First-principles data

formula, symmetry, system, theory, result, experiment
Cu3MgFe2O8, C2/m, temperature: 300, Boltzmann equation in r²SCAN+U, "mean width of the phonons, as a share of their frequency, in r2SCAN+U at 300 K 1.2 %; share of the lattice thermal conductivity that is tunnelling between modes at 300 K by the Boltzmann equation in r2SCAN+U 2.39 %", -
Mn₃Co₄Ge (manganese cobalt germanide), I4/mmm, -, GGA-PBEsol, phonon-limited resistivity at 300 K along the best direction 40.78 μΩ cm; mean spin polarisation of a current that phonons alone scatter 100 %; size of the mean spin polarisation of a current that phonons alone scatter 100 %; largest spin polarisation along any direction of a current that phonons alone scatter 100 %, -
MnFe₄SiB₂, I4/mcm, -, "phonons alone in PBEsol, with the spins held in order, at 300 K", phonon-limited mean free path of electrons at 300 K 3.2 nm; phonon-limited resistivity at 300 K 66.18 μΩ cm, -
MnPd₃O₆ (manganese palladium oxide), P2/m, -, r²SCAN+U, formation energy -0.97 eV per atom, -
La₄Ge₂I₃, P3̄m1, -, r²SCAN+rVV10, bulk modulus 31 GPa, -
Sr₃GaP₃ (strontium gallium phosphide), Cmce, -, r²SCAN+rVV10, volume 26.4 Å³ per atom, "volume 26.57 Å³/atom (200 K, diffraction)"
Ca₆In₂O (calcium indium oxide), Fm3̄m, -, r²SCAN, volume 27.3 Å³ per atom, -
Na₂ZnO₂ (sodium zinc oxide), P2₁/c, -, HSE, lattice thermal conductivity in its best direction at 300 K by the Boltzmann equation in HSE06 3.26 W/(m K), -
Ho₅Ni₂Te₂ (holmium nickel telluride), Cmcm, NSP calculation, HSE, formation energy -0.78 eV per atom, -
La-Co-Pb compound La₉Co₂Pb₃, P3̄m1, "(011̄1) face, NSP calculation", r²SCAN, work function 2.40 eV, -
Sc₂N (scandium nitride), R3̄m, -, r²SCAN, mean ε2 of the transitions between bands from 800 to 2500 nm 17.6; mean absorption of a small sphere in water from 700 to 1350 nm 7.9 μm² per μm³; mean absorption of a small sphere in water from 400 to 700 nm 27.0 μm² per μm³, -
TlYS₂ (thallium yttrium sulfide), R3̄m, (0001) face, r²SCAN+rVV10, surface energy 0.32 J/m², -
NdMg₅Sb₄ (neodymium magnesium antimonide), P3̄m1, -, r²SCAN+rVV10, formation energy -0.65 eV per atom, -
Nd-Zn-Ga compound NdZnGa₃, I4mm, -, r²SCAN, volume 19.2 Å³ per atom, -
chalcopyrite ZnSnP₂, -, -, HSEsol, calculated band gap 1.74 eV, band gap 1.66 eV
MgAl₂O₄ (magnesium aluminum oxide), Imma, -, r²SCAN, bulk modulus 211 GPa, "MgAl2O4 (spinel, Fd-3m): bulk modulus 196.9 GPa"